Calculated properties

crystal; space group; case; method; remark; calculated direct gap E_g,dir [eV]; experiment
Sn2SSe3; -; 2D sheet; HSE06; -; 1.636; -
Na5Cl4Br; I4/mmm; -; r2SCAN; -; 5.556; -
Ge2SbAsTe5; P3m1; -; LDA; -; 0.287; -
Al5P3As2; R3m; +2% uniaxial strain along [0001], other dimensions held; TPSS; -; 2.338; -
KLaSn2O6; P4/mmm; +3% biaxial strain in the (001) plane; PBEsol; -; 1.599; -
Al5PAs4; R3m; -; r2SCAN+D3(BJ); -; 2.558; -
InAlAsSb; P3m1; -; LDA; doubtful: the gap is so narrow that the bands may be crossed or inverted; 0.035; -
GaAl2N3 (gallium aluminum nitride); P63mc; -; r2SCAN+rVV10; -; 3.698; GaAl2N3 (alloy, P63mc): band gap = 4.87 eV (film, optical transmittance and reflectance)
HfZrO4; R-3m; -; PBE; -; 3.817; -
In3Ga2P5 (indium gallium phosphide); R3m; -3% biaxial strain in the (0001) plane; LDA; -; 0.582; -
AlIn2GaO6 (aluminum indium gallium oxide); R3; -; PBE; -; 2.160; -
MoS2; -; sheet, -1.5% uniaxial strain along a shortest lattice vector; GFN1-xTB (tight binding); -; 1.483; -
wolframite-type magnesium tungsten oxide; -; +1.6% biaxial strain in the (100) plane; r2SCAN; -; 3.613; unstrained MgWO4 (P2/c): band gap = 4.95 eV (77 K, excitation threshold of thermally stimulated luminescence)
CsRbBi2F8 (cesium rubidium bismuth fluoride); P2/m; -1% biaxial strain in the (010) plane; LDA; -; 4.406; -
cassiterite (stannic oxide); -; -; GW (G0W0 from PBE); -; 1.908; band gap = 3.6 eV (bulk)
BiAsTa2O4S4; -; 2D sheet, on the lattice of BiPTa2O4S4; HSE06; -; 3.129; -
GaInN2 (gallium indium nitride); P3m1; -; GW (G0W0 from PBE); -; 0.933; In0.5Ga0.5N (alloy, wurtzite, P63mc): band gap = 1.75 eV (film, 295 K, optical absorption)
Ba3ZrTi2O9 (barium zirconium titanium oxide); Pmm2; -0.8% uniaxial strain along [010]; PBEsol; -; 2.526; -
CdI2-type hafnium disulphide; -; -; PBEsol; -; 1.702; -
LiCaN (lithium calcium nitride); Pnma; -2% biaxial strain in the (001) plane; PBEsol; -; 1.514; -
bismuth(III) sulfide; R-3m; -; LDA; -; 0.256; Bi2S3 (Pnma): smallest direct gap = 1.7 eV (electrodeposited film)
InGa4P5 (indium gallium phosphide); Imm2; +4.5% uniaxial strain along [100]; PBE0@PBE; -; 2.286; -
GaScO3 (gallium scandium oxide); Cm; +5.4% shear strain between [001] and [010]; r2SCAN; -; 3.551; -
ZrTi3O8; P-4m2; -3.6% biaxial strain in the (110) plane; HSE06; -; 3.606; -